DFT results

1. Sr4CoCuAg2N2 [I4/mmm]: HISS electronic density of states near the Fermi level (within about 0.2 eV) 0.352 states/eV per atom, spin polarisation of the electronic states near the Fermi level -15.93 %, largest local magnetic moment (spin contribution) 1.848 Bohr magnetons
2. CdBeSSe [Pmn21], (001) in-plane biaxial strain of +1.6%: PBEsol static relative permittivity 9.5
3. SrLaAg2Bi2 [P-3m1]: PBEsol (remark: without LO-TO splitting) highest-frequency Γ mode without LO–TO splitting 142 cm-1
4. 4H-Ag [P63/mmc], +1% biaxial strain in the (0001) plane: PBEsol average volume per atom 16.9 Å³ per atom [measured: unstrained Ag (P63/mmc): volume 18.04 Å³/atom (diffraction)]